When Fe (Im-3m) is measured, the volume is 11.70 Å³/atom (8 K, diffraction). Fe (space group No. 225) was studied in GGA-PBE, where its volume equals 10.3 Å³ per atom. Pt5PdGe2Si (space group No. 38) ((001) plane strained biaxially by +1.6%) was studied in MACE-MPA-0 (machine-learned potential), where its volume equals 15.5 Å³ per atom. Measurements on unstrained CuGaO2 (R-3m) find a volume of 11.32 Å³/atom (diffraction). 2H-CuGaO2 (space group No. 194) ((0001) plane strained biaxially by -0.5%) was studied in PET-OMAD-S (machine-learned potential), where its volume equals 10.8 Å³ per atom. Within GGA-PBE, Y2GeSiO7 (space group No. 6) is found to have a volume of 13.7 Å³ per atom. Within GGA-PBEsol, Fe2CuPtB4 (space group No. 6) is found to have a volume of 8.6 Å³ per atom. Measurements on Ge (Fd-3m) at ambient pressure find a volume of 22.63 Å³/atom (diffraction). Within LDA, Ge (space group No. 206) (P = 4 GPa) is found to have a volume of 19.6 Å³ per atom. Experimentally, C (R-3m) has a volume of 8.74 Å³/atom (diffraction). Within optB88-vdW, rhombohedral graphite (C) (initially C2/m) is found to have a volume of 8.7 Å³ per atom. Experimentally, CuSO4 (Pnma) has a volume of 11.30 Å³/atom (diffraction). Within GGA-PBE, CuSO4 (space group I-4) is found to have a volume of 13.9 Å³ per atom.